Calculated properties

Task: estimate the r²SCAN result for Cr5SnSe8 (Cm).
Answer: volume per atom 22.0 Å^3/atom

Task: estimate the r²SCAN+rVV10 result for C10H8HgI2N2S2 (C2/c).
Answer: volume per atom 15.3 Å^3/atom

Task: estimate the r²SCAN+rVV10 result for Y8CAs3Te4 (R-3m).
Answer: volume per atom 25.6 Å^3/atom

Q: What does r²SCAN give for Sr6MgAl2 (Immm)?
A: The volume per atom is 41.4 Å^3/atom.

Q: What does r²SCAN give for VMn3Ir4 (Pmmm)?
A: The volume per atom is 13.7 Å^3/atom.

Q: What does r²SCAN give for LiYMg2S4 (P2/m)?
A: The volume per atom is 18.9 Å^3/atom.

Task: estimate the r²SCAN+rVV10 result for TlPdH2Cl8 (P-1).
Answer: volume per atom 22.9 Å^3/atom

Task: estimate the r²SCAN result for Pb2InNpO8 (Cmmm).
Answer: volume per atom 14.3 Å^3/atom

Q: What does r²SCAN give for HfNbIr2 (P4/mmm)?
A: The volume per atom is 16.5 Å^3/atom.

Task: estimate the r²SCAN result for LaCr2B6 (Immm).
Answer: volume per atom 9.7 Å^3/atom

Q: What does r²SCAN give for ScMgPdAg (F-43m)?
A: The volume per atom is 17.8 Å^3/atom.

Task: estimate the r²SCAN result for VPd6Pt2 (Fmmm).
Answer: volume per atom 14.7 Å^3/atom

Task: estimate the r²SCAN result for LaPdSn3 (Cmmm).
Answer: volume per atom 26.0 Å^3/atom

Q: What does r²SCAN+rVV10 give for Fr5AuH4 (Immm)?
A: The volume per atom is 36.2 Å^3/atom.

Q: What does r²SCAN give for Pd2Ag3 (P4/mmm)?
A: The volume per atom is 16.4 Å^3/atom.

Task: estimate the r²SCAN result for AmAgZnP2 (P3m1).
Answer: volume per atom 19.7 Å^3/atom

Task: estimate the r²SCAN+rVV10 result for C7H5Br2NO2 (P-1).
Answer: volume per atom 11.8 Å^3/atom
As measured, C7H5Br2NO2 (P-1) has a volume of 12.35 Å³/atom (293 K, diffraction).

Q: What does r²SCAN give for CsTc(PO4)2 (R-3)?
A: The volume per atom is 15.7 Å^3/atom.

Task: estimate the r²SCAN result for YbBeF4 (P2_1/c).
Answer: volume per atom 11.7 Å^3/atom

Task: estimate the r²SCAN+U result for tetratitanium heptoxide (C2/m).
Answer: volume per atom 12.7 Å^3/atom
In the lab, Ti4O7 (P-1) shows a volume of 10.57 Å³/atom (diffraction).

Task: estimate the r²SCAN result for LiV3O8 (P21/m).
Answer: volume per atom 11.2 Å^3/atom
Experimentally, it has a volume of 11.48 Å³/atom (diffraction).

Q: What does r²SCAN give for NaSi17 (Fd-3m)?
A: The volume per atom is 21.9 Å^3/atom.

Q: What does r²SCAN+U give for CaLa3Mn4O10 (Pc)?
A: The volume per atom is 13.9 Å^3/atom.

Task: estimate the r²SCAN+rVV10 result for Ag2PbRuCl8 (P-1).
Answer: volume per atom 23.7 Å^3/atom

Q: What does r²SCAN give for ZrCo6Sn6 (P6/mmm)?
A: The volume per atom is 16.3 Å^3/atom.

Task: estimate the r²SCAN result for BaLuSi4N7 (P63mc).
Answer: volume per atom 11.8 Å^3/atom

Task: estimate the r²SCAN result for ThMn12 (I-4m2).
Answer: volume per atom 16.3 Å^3/atom
Experimentally, ThMn12 (I4/mmm) has a volume of 14.54 Å³/atom (diffraction).

Task: estimate the r²SCAN+U result for Cs2Cu3CoF12 (C2/m).
Answer: volume per atom 15.0 Å^3/atom

Task: estimate the r²SCAN result for Y6AsP2S3 (C2/m).
Answer: volume per atom 22.4 Å^3/atom

Task: estimate the r²SCAN result for Sc4GeC2As (P-6m2).
Answer: volume per atom 16.5 Å^3/atom

Task: estimate the r²SCAN+U result for FrNp2O6 (P-1).
Answer: volume per atom 19.6 Å^3/atom

Task: estimate the r²SCAN result for HfZr2PtAu2Al3 (Amm2).
Answer: volume per atom 18.1 Å^3/atom